With vdW-DF2, we obtain for a neutral Si-on-Sn antisite defect (Si_{Sn}) (site 1 of 2) in SnSi6 (Cm) (Sn-rich limit, 42-atom supercell) (remark: doubtful: it includes the strain energy of another functional's geometry) a formation energy E_f of -1.6 eV.
With r2SCAN+D3(BJ), we obtain for a two-dimensional structure of Hf3S4Se2 (P31m) (4-layer slab) a cleavage energy Ecl of 0.4 J/m².
Calculations on Ge substituting for Al (next to 2 Al, 4 B and 8 Ru) in Ru4Al3B2 (P4/mmm) (1 in 12) with HSE yield a substitution energy of 2.4 eV.
With GGA-PBEsol, we obtain for the GaNiPtSc(10-10) surface (P63mc) (3.6 Å thick) (remark: doubtful) a N(E) within ~0.2 eV of EF of 0.732 states/eV per atom.
Calculations on the neutral Ag vacancy (V_{Ag}) in AgRu4MoNb2 (P4/mmm) (32 atoms per supercell) with r²SCAN (remark: doubtful: a label or description may not fit the structure that was computed) yield an average outward displacement of the defect's nearest neighbors of -0.071 Å.
Calculations on the Cu2Ag7(100) surface (C2/m) (13.0 Å thick) with GGA-PBEsol yield a WF of 4.3 eV.
With MS-B86bl, we obtain for the CrV(111) surface (Fd-3m) (10.0 Å thick) a WF of 4.0 eV.
With LDA, we obtain for Pt3SnS8 (P-3m1) (remark: doubtful: it includes the strain energy of another functional's geometry) a ΔH_mix relative to SnS2 (P-3m1) and PtS2 (P-3m1) of -11.07 meV per atom.
With HSE12, we obtain for Bi substituting for Sb (site 1 of 2) in Ti11Sb5 (C2) (1 in 10) a N(E) within ~0.4 eV of EF of 0.531 states/eV per atom.
Calculations on Pd at the Ni position (Pd_{Ni}) (4-fold site) in Ni3RhSr2Sb4 (C222) (1 in every 9 substituted) with GGA-PBEsol yield a N(E) within ~0.4 eV of EF of 0.598 states/eV per atom.
Calculations on In4PAsSb2 (P3m1) with HISS+SOC yield a theoretical Eg (direct) of 0.163 eV.
With TASK, we obtain for Fe at the Bi position (Fe_{Bi}) in BiSr3O6 (R-3) (1 in every 4 substituted) a N(E) within ~0.4 eV of EF of 0.602 states/eV per atom, a spin polarization around the Fermi energy of 12.69 %, a total magnetic moment per cell of 3.31 μB and a largest local spin magnetic moment μ_spin of 2.583 μB.
With LDA (VWN), we obtain for Rh3Ti (Pm-3m) a N(E) within ~0.4 eV of EF of 0.913 states/eV per atom.
Calculations on Zr2ScN3 (P-3m1) with SevenNet-0 (machine-learned potential) yield a ΔEf of -1.8 eV atom⁻¹.
With LDA, we obtain for AlScCl6 (R3) a bulk modulus K of 24 GPa.
Calculations on a neutral Sn-on-Si antisite defect (Sn_{Si}) (next to 2 Ge and 2 Si) in ordered Si0.5Ge0.25Sn0.25 (I212121) (pure-element reservoirs, 32-atom supercell) with GGA-PBEsol yield a formation energy E_f of 0.1 eV.
In the lab, CsVCl3 (P63/mmc) shows a volume of 27.28 Å³/atom (diffraction). Calculations on hexagonal cesium vanadium trichloride (P63/mmc) with HSE (remark: not the ground state) yield an atomic volume of 29 Å^3/atom.
With HSE, we obtain for Hf5CN4 (I4/mmm) (remark: doubtful) a N(E) within ~0.4 eV of EF of 0.216 states/eV per atom.
With HSE, we obtain for MoLi2OF5 (Cm) (remark: doubtful) a theoretical largest spacing between adjacent energy levels near the Fermi level of 3.345 eV.
With LDA, we obtain for Cu2CoZr (I4/mmm) a theoretical band gap of 0.0 eV.
Calculations on the Cs3F2Cl(10-10) surface (P-3m1) (3.8 Å thick) with GGA-PBEsol yield a specific surface energy of 0.2 J/m².
Calculations on CsInBr2 (C2/c) with AM05 yield a theoretical largest spacing between adjacent energy levels near the Fermi level of 2.349 eV and a theoretical energy gap between occupied and unoccupied states of 2.349 eV.
With TASK, we obtain for Cu3Ag5Co4 (P3m1) a N(E) within ~0.4 eV of EF of 0.567 states/eV per atom, a spin polarization around the Fermi energy of -56.80 % and a largest local spin magnetic moment μ_spin of 2.063 μB.
With r²SCAN, we obtain for CrNi14Cu (P4/mmm) a unit cell dimension a of 4.955 Å and a length of lattice vector c of 6.987 Å.